First-principles data

intermetallic Ta5Cu (P4/mmm); HSE06; volume per atom 17 Å3/atom
ceria (CeO2) (Fm-3m); rev-vdW-DF2; volume per atom 14 Å3/atom [observed: volume = 13.20 Å³/atom (diffraction)]
TaPt3 (P-6m2); HISS; volume per atom 16 Å3/atom [observed: TaPt3 (Pmmn): volume = 15.39 Å³/atom (diffraction)]
gallium phosphide (GaP) (P42/mnm); r²SCAN; volume per atom 21 Å3/atom [observed: GaP (F-43m): volume = 20.24 Å³/atom (diffraction)]
CoCuPtAl2 (Pmm2), 1 + 1 superlattice; PET-OMat-S (machine-learned potential); volume per atom 13 Å3/atom
barium iridium sulfide (BaIrS2) (Cmcm); HSE12+SOC; volume per atom 25 Å3/atom
GaAlCo2Rh2Mn2 (P-4m2), (1,1) superlattice; PBEsol; volume per atom 12 Å3/atom
Fe2CoPt (I4/mmm); PET-OMat-S (machine-learned potential); volume per atom 13 Å3/atom
intermetallic Hf4Co2NiPd (Pmm2), (2,2) superlattice; r²SCAN; volume per atom 16 Å3/atom
IrGe (Pnma); PET-OMat-S (machine-learned potential); volume per atom 16 Å3/atom [observed: volume = 15.37 Å³/atom (diffraction)]
intermetallic MgHf2In (P4/mmm); HISS; volume per atom 21 Å3/atom
gallium aluminum indium oxide (Ga2AlInO4) (R-3m), (2,2) superlattice; r²SCAN; volume per atom 12 Å3/atom